Simulation summary

Calculations on Na2Be2SbAs (P-3m1) (2 + 2 superlattice) with r2SCAN+D3(BJ) yield a static dielectric constant ε0 of 11.8.
Calculations on HfZr₂GeO₈ (No. 111) with r²SCAN yield a static dielectric constant ε0 of 20.2.
Calculations on LaSeO3F (P-1) (-3% uniaxial strain along [001]) with PBEsol yield a static dielectric constant ε0 of 9.1.
Calculations on RaGaO₆I (No. 149) with r2SCAN+D4 yield a static dielectric constant ε0 of 9.4.
With r2SCAN+D3(BJ), we obtain for MgSc₂SiN₄ (No. 121) a static dielectric constant ε0 of 10.8.
With PBEsol, we obtain for HfSi₅C₆ (No. 146) (under biaxial strain of +3% in the (0001) plane) a static dielectric constant ε0 of 15.2.
With PBEsol, we obtain for Ca4AsSeSCl (I-4m2) (+0.5% uniaxial strain along [100]) (remark: doubtful) a static dielectric constant ε0 of 13.3.
With r²SCAN, we obtain for K2Na2ZrS3Se (Cm) (remark: doubtful: the cells may differ in a second way, such as a distortion that only some of them made, so their differences needn't come from the stated change) a static dielectric constant ε0 of 5.0.
Calculations on Mg₄ZnCdS₆ (No. 12) (external pressure of 20 GPa) with r²SCAN yield a static dielectric constant ε0 of 12.2.
With r²SCAN, we obtain for BiSbIn₂S₆ (No. 6) a static dielectric constant ε0 of 47.0.
With r²SCAN, we obtain for FrKI₂ (No. 166) (under biaxial strain of +3% in the (0001) plane) a static dielectric constant ε0 of 5.5.
With r2SCAN+D3(BJ)-ATM, we obtain for SrCu2SiS4 (I-42m) a static dielectric constant ε0 of 9.9.
Calculations on Pb₅CdS₆ (No. 12) with PBEsol (remark: doubtful) yield a static dielectric constant ε0 of 98.9.
Calculations on Mg₂NbN₃ (No. 63) with r²SCAN yield a static dielectric constant ε0 of 75.9.
Calculations on LiLuC₂O₆ (No. 148) (ε_[0001] = +0.8%, uniaxial) with r2SCAN+D4 yield a static dielectric constant ε0 of 10.5.
With PBEsol, we obtain for Ca₄PCl₅ (No. 12) (ε_[100] = +1%, uniaxial) a static dielectric constant ε0 of 7.7.
Calculations on Ge₂O₃ (No. 14) with r²SCAN yield a static dielectric constant ε0 of 20.9.
Calculations on SrHfO₃ (No. 63) (under biaxial strain of -1.5% in the (001) plane) with r²SCAN yield a static dielectric constant ε0 of 20.2. In experiments on unstrained SrHfO3 (orthorhombic perovskite, Pnma), the static permittivity is 26.2 (300 K, parallel-plate capacitance).
Calculations on BeCu₂SiS₄ (No. 121) (under biaxial strain of +1% in the (100) plane) with r2SCAN+D4 yield a static dielectric constant ε0 of 8.6.
With PBEsol, we obtain for FrYTe₂ (No. 194) a static dielectric constant ε0 of 13.5.
With PBEsol, we obtain for BaSnTe₂ (No. 166) (remark: doubtful) a static dielectric constant ε0 of 31.2.
With r²SCAN, we obtain for Mg3Zn3GeO8 (C2/m) a static dielectric constant ε0 of 12.2.
Calculations on Rb₂NaInBr₄ (No. 10) with r²SCAN yield a static dielectric constant ε0 of 10.0.
With PBEsol, we obtain for YScO2H2 (P-4m2) a static dielectric constant ε0 of 20.9.